Task: estimate the PBEsol result for ordered Sc0.5In0.5N in P3m1 (-0.75% biaxial strain in the (0001) plane).
Answer: lattice parameter a 3.509 angstrom, cell length c 5.514 angstrom, ρ_calc 5.303 g/cm³, mean nearest-neighbour distance 2.107 angstrom, shortest N–X distance (X in the first shell) 2.092 angstrom and distance from nitrogen to the furthest atom in its first coordination sphere 2.175 angstrom

Q: What does GFN1-xTB (tight binding) give for ordered Sn0.2Ge0.1Si0.7 in R3m (+3% biaxial strain in the (0001) plane)?
A: The V/N is 25.1 Å³ per atom.

Task: estimate the HSE06@PBE result for tetragonal LaOCl in P4/nmm (+1.5% biaxial strain in the (001) plane).
Answer: theoretical band gap E_g 6.55 eV

Task: estimate the revPBE result for AlCGd3 in Pm-3m (+1% biaxial strain in the (001) plane).
Answer: total magnetic moment per atom 4.27 μB/atom

Task: estimate the PBE result for cubic perovskite strontium titanate.
Answer: theoretical band gap E_g 1.83 eV
Measurements on it find a band gap of 3.3 eV (cubic perovskite, indirect, approximate).

Q: What does rev-vdW-DF2 give for AuIn2SbSn2 in R3m?
A: The V/N is 29.1 Å³ per atom.

Q: What does SevenNet-0 (machine-learned potential) give for C7GeSi6 in R3m?
A: The lowest optical-branch frequency at the BZ center (negative for an imaginary mode) is 90.20 1/cm.

Task: estimate the PBEsol result for GeSb2SeTe3 in R3m (+2.4% uniaxial strain along [0001]).
Answer: E(ε) − E(0) 1.903 meV per atom and applied uniaxial stress (σ > 0 for tension) 0.936 GPa

Q: What does PBE give for BiPt2SbY2 in R3m?
A: The theoretical band gap E_g is 0.00 eV.

Q: What does PBEsol give for hexagonal titanium diboride?
A: The V/N is 8.4 Å³ per atom.
When TiB2 (P6/mmm) is measured, the volume is 8.59 Å³/atom (diffraction).

Task: estimate the PBE result for CuZr in R-3m (remark: doubtful: it includes the strain energy of another functional's geometry).
Answer: formation energy 0.18 eV atom⁻¹

Q: What does PBE give for CsCl-type CoTi (remark: doubtful; without LO-TO splitting)?
A: The highest-frequency Γ mode without LO–TO splitting is 216 1/cm.

Q: What does PBE give for Ag3CuO2 in R-3m (remark: doubtful: the gap is so narrow that the bands may be crossed or inverted)?
A: The theoretical band gap E_g is 0.07 eV.

Q: What does PBEsol give for LiBiO3 in R-3 (on the lattice of LiNbO3)?
A: The theoretical band gap E_g is 1.39 eV.
Experiment gives unstrained LiBiO3 (Pccn) an optical gap of 1.7 eV (diffuse reflectance).

Task: estimate the PBEsol result for O6PbSrZr2 in P4/mmm (remark: doubtful).
Answer: harmonic mean of the directional hole effective masses 1.778 m_e

Task: estimate the EAM (force field) result for Ni2PdPt in I4/mmm.
Answer: lowest optical-branch frequency at the BZ center (negative for an imaginary mode) 113.0 1/cm